First-principles data

Ge3O9Sc2 (space group R-3c) was studied in HSE06, where its calculated energy gap equals 3.57 eV.
Cu2Se3SiTeZn (space group Cm) was studied in HSE06, where its calculated energy gap equals 1.34 eV.
As measured, CaTe (Fm-3m) has an optical gap of 4.1 eV. CaTe (space group P63/mmc) was studied in r²SCAN, where its calculated energy gap equals 2.07 eV.
Within HSE06, As3B4S4 (space group P-3) is found to have a calculated energy gap of 2.03 eV.
Within HSE06, ZnBe2Se3 (space group Imm2) is found to have a calculated energy gap of 3.39 eV.
As measured, CdGeLi2S4 (Pmn21) has a band gap of 3.05 eV (powder, diffuse reflectance). CdGeLi2S4 (space group I-4) was studied in G0W0 with spin-orbit coupling, where its calculated energy gap equals 4.39 eV.
Within HSE06, Rb7TlCrMo7Sb8O48 (space group Cm) is found to have a calculated energy gap of 2.55 eV.
In the lab, GeHfTe4 (Cmc21) shows a band gap of 0.6 eV (UV-vis-NIR absorption). Within HSE06, GeHfTe4 (space group Cmc2_1) is found to have a calculated energy gap of 0.78 eV.
Within HSE06, Al3GaTe6 (space group P1) is found to have a calculated energy gap of 1.67 eV.
Within HSE06, B2BeO4 (space group I-42d) is found to have a calculated energy gap of 9.57 eV.
Cd5GaMg12S12Se6 (space group Cm) was studied in HSEsol, where its calculated energy gap equals 1.12 eV.
KNaS4Sb2 (space group C2) was studied in HSE06, where its calculated energy gap equals 1.93 eV.
Within HSE06, HO2Tl (space group Pnma) is found to have a calculated energy gap of 1.45 eV.
CNZr4 (space group I4_1md) was studied in r²SCAN, where its calculated energy gap equals 0.00 eV.
Measurements on MoTe2 (P63/mmc) find a band gap of 0.88 eV (2H, 300 K, infrared measurement at ambient conditions). molybdenum ditelluride (MoTe2) (space group P6_3/mmc) was studied in HSE06+D3, where its calculated energy gap equals 1.10 eV.
Ca7O32RaW8 (space group P1) was studied in r²SCANh, where its calculated energy gap equals 5.58 eV.